| crystal | space group | system | theory | remark | result | measured |
|---|---|---|---|---|---|---|
| natrite (sodium carbonate) | - | +0.75% biaxial strain parallel to (001) | DFT (PBE) | - | lattice constant a 9.026 Å; lattice constant b 5.380 Å; lattice constant c 6.102 Å; density 2.432 g/cm³; mean distance to the nearest neighbour 1.694 Å; shortest distance from O to its first shell of neighbours 1.302 Å | Na2CO3 (C2/m): a = 8.905, b = 5.237, c = 6.045 Å (on the paper's own axes); unstrained Na2CO3 (monoclinic, C2/m): density = 2.533 g/cm³ (293 K) |
| WZrS4 | - | two-dimensional structure | DFT (PBE) | - | work function 6.03 eV | - |
| trigonal InGa3SeS3 | P3m1 | - | PBE+D3(BJ) | - | lattice constant a 3.701 Å; lattice constant c 15.77 Å; density 4.430 g/cm³; mean distance to the nearest neighbour 2.426 Å; shortest distance from S to its first shell of neighbours 2.372 Å; longest distance from S to its first shell of neighbours 2.496 Å | - |
| sphalerite-type cadmium selenide | - | - | TPSS | - | bulk modulus 57 GPa | CdSe (P63mc): bulk modulus = 53 GPa |
| tetragonal ZrCuSiAs | P4/nmm | +2% (001) biaxial strain, out-of-plane dimension fixed | DFT (r2SCAN) | - | density of states within about 0.2 eV of the Fermi level 0.158 states/eV per atom; energy relative to the unstrained cell 12.53 meV/atom; mean in-plane stress, positive in tension 6.023 GPa | - |
| CuAlI4 | - | two-dimensional structure, -0.5% equibiaxial in-plane strain | DFT (PBE) | - | energy relative to the unstrained cell 0.332 meV/atom; mean in-plane stress, positive in tension -0.216 N/m | - |
| trigonal Cd6SeTe5 | P-3m1 | - | DFT (PBEsol) | doubtful | density of states within about 0.4 eV of the Fermi level 0.309 states/eV per atom | - |
| tetragonal SnSi2 | I4/mmm | - | rev-vdW-DF2 | doubtful: it includes the strain energy of another functional's geometry | energy relative to the I-4m2 structure 224.3 meV/atom | - |
| orthorhombic LiHTe | Pmc2_1 | - | HSE06@PBE | - | calculated band gap 2.90 eV | - |
| cubic BaZrO3 | Pm-3m | at 1.5 GPa | DFT (PBE) | - | calculated band gap 3.14 eV | BaZrO3 (cubic perovskite, Pm-3m) at ambient pressure: band gap = 5.3 eV |
| AsNbO4 | Pmn21 | +1.2% uniaxial strain along [001] | HSE06@PBE | - | calculated band gap 4.11 eV | - |
| rhombohedral zinc nitride fluoride | R3m | - | DFT (PBEsol) | - | volume 13.3 Å³ per atom | - |
| CrS2 | Fd-3m | spins ferromagnetic | DFT (PBEsol) | - | net magnetic moment 0.67 μB per atom | - |
| trigonal SnTiS2Se2 | P3m1 | +0.5% biaxial strain parallel to (0001) | rVV10 | without LO-TO splitting | highest zone-center phonon frequency 316 cm⁻¹ | - |
| rhombohedral Cd5S4Se | R3m | pressurized to 4 GPa | DFT (PBEsol) | - | calculated band gap 0.64 eV | - |
| tetragonal MnFe4Co2Ni3 | P4mm | cell parameters taken from MnFe4Pd2Ni3 | DFT (PBE) | - | calculated band gap 0.00 eV | - |